DFT results

formula  space group  functional  mean atomic volume [Å³ per atom]  expt.
MgZrNi2  P4/mmm  DFT (PBEsol)  14.8  -
orthorhombic Fe-Pd-Au compound FePd₆Au₅  Cmmm  DFT (PBEsol)  15.4  -
β-Nb2C  P-31m  PET-MAD-S 1.6 (machine-learned potential)  14.1  -
MgZnW2N4  Imm2  PET-OMAD-S (machine-learned potential)  9.7  -
zircon-type AsO₄Yb  -  HSE06 hybrid DFT  12.5  volume 12.64 Å³/atom (293 K, diffraction)
tetragonal Mn-Fe-Co-Al compound Mn₄FeCo₃Al₄  I4mm  DFT (PBEsol)  11.3  -
hexagonal Ge₂Ru₆Si  P-62m  HISS  13.1  -
tetragonal Ca-Cu-Al-Sn compound Ca₂Cu₃AlSn₄  P-4m2  DFT (PBEsol)  21.2  -
MoPt5  P-62m  MEAM (force field)  14.9  -
tetragonal Ta-Rh-Sn compound Ta₄RhSn  I422  optPBE-vdW  18.6  -
hexagonal Zr-Au-In compound ZrAuIn  P6₃/mmc  DFT (PBEsol)  20.0  -
tetragonal Sc-Pt-Zn compound ScPt₅Zn₄  P4/mmm  DFT (PBEsol)  14.5  -
monoclinic BeS₂Te₂Zn₃  Pm  PET-OMAD-S+D3(BJ) (machine-learned potential)  21.3  -
Pt2Co3Ni2Al7  P2/m  r2SCAN meta-GGA  12.5  -
Ag2UF8  I4/mmm  HSE06 hybrid DFT  17.3  -
TiMo5PtAl  Pmm2  DFT (PBEsol)  15.1  -